DFT results

compound; symmetry; functional; bulk elastic modulus [GPa]; observed
GaAl2As3; Cc; r2SCAN; 75; -
Ti3Mn2In; P3m1, no. 156; r2SCAN; 88; -
Ho6CoBi2; P-62m, no. 189; r2SCAN; 62; -
Fe19Si12O48; P-1, no. 2; r2SCAN+U+rVV10; 136; -
Ca2Ni7; R-3m, no. 166; r2SCAN; 123; -
Ti5NbO12; C2/m; r2SCAN; 226; -
delafossite AgInO2; R-3m; r2SCAN+rVV10; 132; -
Ba3V4O13; C2/c, no. 15; r2SCAN+U; 45; -
LuPdGa; P-62m, no. 189; r2SCAN; 114; -
Ca2Ir6B; Fm-3m, no. 225; r2SCAN; 215; -
LaRh2B2; Fddd, no. 70; r2SCAN; 171; -
ordered Hf0.5Ti0.5C; I4_1/amd, no. 141; r2SCAN; 249; -
SbO(PO4); C2/c; r2SCAN; 101; -
CaCuF4; I4/mcm, no. 140; r2SCAN+U; 88; -
orthorhombic perovskite lanthanum chromite; -; r2SCAN; 186; bulk modulus = 188 GPa (high-pressure neutron powder diffraction at room temperature)
Fe5Pt3; Cmmm; r2SCAN; 201; -